First-principles data

AgMn6N2Zn (#123), uniaxial [110] strain of +1% | RPBE | density of states within about 0.2 eV of the Fermi energy 0.768 states/eV per atom | spin polarization ratio near the Fermi energy -9.02 % | max. atomic spin moment ms 3.049 μB
Cu2Pt (#71) | PET-OMat-S (machine-learned potential) | mean atomic volume 13.2 A^3/atom
Al2BiLaO6 (#125) | PBE (remark: doubtful: it includes the strain energy of another functional's geometry) | energy relative to the ordered I-42m structure 3.687 meV/atom
BInZr2 (#194) | MACE-MPA-0 (machine-learned potential) (remark: without LO-TO splitting) | top zone-centre optical mode 420 1/cm
In3Al2GaN3As3 (Cm) | PBEsol | mean atomic volume 18.8 A^3/atom
YNi12B6 (R-3m) | PBE | net magnetization 0.00 μ_B/atom
O2Zr (#12) | MACE-MPA-0 (machine-learned potential) | mean atomic volume 15.4 A^3/atom [measured: O2Zr (P21/c): volume = 11.70 Å³/atom (diffraction)]
Co2FePd4 (#166) | PET-OMat-S (machine-learned potential) | lowest Γ-point phonon frequency excluding acoustic modes (imaginary reported as negative) 47.16 1/cm
B1 FK | PBEsol | theoretical VBM–CBM gap 6.17 eV [measured: band gap = 11.0 eV]
O2Ti (anatase), uniaxial [110] strain of +0.5% | Buckingham (force field) | mean atomic volume 11.3 A^3/atom [measured: unstrained O2Ti (I41/amd): volume = 11.17 Å³/atom (diffraction)]
NaCl-type InSe, at a pressure of 1 GPa | revTPSS | density of states within about 0.2 eV of the Fermi energy 0.487 states/eV per atom
GaIn2Se3, sheet, uniaxial strain of -0.5% parallel to the shortest primitive vector | PBEsol | valence band maximum below the vacuum level 5.86 eV
L10 FeNi (#123), +1% (110) biaxial strain | PBEsol | cell parameter a 2.463 Å | cell length c 3.570 Å | ρ_calc 8.782 g/cm³ | average nearest-neighbor distance 2.463 Å | shortest bond length from Ni to its first coordination sphere 2.463 Å | longest Ni bond length in the first coordination shell 2.508 Å [measured: unstrained FeNi (tetrataenite, P4/mmm): density = 8.275 g/cm³ (calculated from cell); unstrained FeNi (tetrataenite, tetraauricupride type, P4/mmm): a = 2.533, c = 3.582 Å (primitive tetragonal cell, Z=1)]
Hg2O (#224) | rev-vdW-DF2 | mean atomic volume 24.1 A^3/atom
Al3Nb2Zr3 (#193) | PBE | density of states within about 0.4 eV of the Fermi energy 0.771 states/eV per atom
γ-GaSe (R3m), +2.4% biaxial strain in the (0001) plane, other dimensions held | r²SCAN+D3(BJ) (remark: without LO-TO splitting) | top zone-centre optical mode 300 1/cm [measured: unstrained GaSe (γ, R3m): highest zone-centre phonon = 307.4 cm⁻¹ (single crystal, 298 K, A1 mode, Raman scattering)]
CaO6Ru2Sr (#121), +1% (001) biaxial strain | PBEsol | net magnetization 0.35 μ_B/atom
InGaSSe (P3m1) | PBE+D3(BJ) | mean atomic volume 25.4 A^3/atom
N3Sc2V (#164), uniaxial [11-20] strain of +1.2% | LDA | avg. transverse strain εT -0.254 %
CeCuSn (P63mc), on the lattice of CeAgSn | PBEsol | spin polarization ratio near the Fermi energy 89.92 % | max. atomic spin moment ms 0.826 μB
AlO3Sc (#161), at a pressure of 6 GPa | WC | theoretical smallest valence-to-conduction band gap at the same k-point 4.889 eV
AsBiF12Li2 (#2) | SevenNet-l3i5 (machine-learned potential) | K0 16 GPa
Pb3S2Se2Zn (#156) | HSE06 | theoretical smallest valence-to-conduction band gap at the same k-point 2.049 eV
Ta3AlC4 (Cmmm) | BLYP | density of states within about 0.2 eV of the Fermi energy 0.301 states/eV per atom
HfO4Ti (#115) | r2SCAN | heat of formation -3.43 eV per atom [measured: HfO4Ti (orthorhombic alpha-PbO2 type, disordered, Pbcn): formation enthalpy = -2034 kJ/mol (powder, 298 K, oxide-melt solution calorimetry with tabulated oxide enthalpies)]
Na2S4WZr (#187), +0.5% (11-20) biaxial strain | PBE | mean atomic volume 19.1 A^3/atom
Hf2N4Zr (#160) | PBEsol | CBM effective mass 0.24 m0
Y6ScAlN8 (C2/m) | LDA | mean atomic volume 12.9 A^3/atom
cubic MoO6Sr2Zn | PET-MAD-S 1.6 (machine-learned potential) | lowest Γ-point phonon frequency excluding acoustic modes (imaginary reported as negative) -134.7 1/cm
CaO4Sr (#97), uniaxial [001] strain of +3% | PBEsol | theoretical smallest valence-to-conduction band gap at the same k-point 2.758 eV
rock salt BaSe, at a pressure of 2 GPa | PBEsol | cell parameter a 6.453 Å | ρ_calc 5.347 g/cm³ | average nearest-neighbor distance 3.226 Å | shortest bond length from Se to its first coordination sphere 3.226 Å | longest Se bond length in the first coordination shell 3.226 Å | dilatation ΔV/V -4.376 % [measured: BaSe (Fm-3m) at ambient pressure: a = 6.59 Å (powder, X-ray diffraction); BaSe (cubic, Fm-3m) at ambient pressure: density = 5.02 g/cm³ (298 K)]
Cu10HfSr (#191) | SevenNet-l3i5 (machine-learned potential) | K0 110 GPa